Crystal	Symmetry	Case	Theory	Remark	Result	experimental value
HfTiMoCu	F-43m	-	DFT-HSE06	-	single-crystal elastic constant C44 67.55 GPa; Poisson's ratio (Hill) 0.327; polycrystalline longitudinal sound velocity 4.925 km/s; vt (polycrystal) 2.498 km/s; Debye temperature from elastic constants 329.3 K	-
Ti2VAu	No. 40	-	r2SCAN+SOC	doubtful: it includes the strain energy of another functional's geometry	formation energy from the elements -0.34 eV per atom	-
zincblende AlSb	-	-	PBEsol+SOC	-	V/N 29.4 Å3/atom	volume = 28.86 Å³/atom (diffraction)
Ga2Al3As3Sb2	No. 44	-1.5% equibiaxial strain in (001)	DFT-HSE06	-	lowest Γ-point phonon frequency excluding acoustic modes (imaginary reported as negative) 53.92 cm⁻¹	-
WMoRuNi	No. 47	-	DFT-HSE06	-	mean density of states in a window of roughly ±0.2 eV centred on EF 0.403 states/eV per atom; average Fermi velocity 6.855 10⁵ m/s	-
CdZn3S3Se	No. 25	-	DFT-r2SCAN	without LO-TO splitting	highest-frequency Γ mode without LO–TO splitting 319 cm⁻¹	-
Be3Zn3Te4Se2	No. 1	-	DFT-r2SCAN	doubtful	me* 0.33 m₀	-
Rb2CsIrO6	No. 225	-	DFT-r2SCAN	-	formation energy from the elements -1.01 eV per atom	-
Rb4CdP2	R-3m	-	PET-MAD-S 1.6 (machine-learned potential)	-	V/N 40.5 Å3/atom	-
HgZnSe2	P-4m2	at 1.5 GPa	DFT-HSE06	-	calculated bandgap 0.96 eV	-
TiWPtAl3	No. 38	-	DFT-r2SCAN	-	formation energy from the elements -0.52 eV per atom	-
MgScIrNi	No. 216	-	DFT-HSE06	-	lowest Γ-point phonon frequency excluding acoustic modes (imaginary reported as negative) 146.1 cm⁻¹	-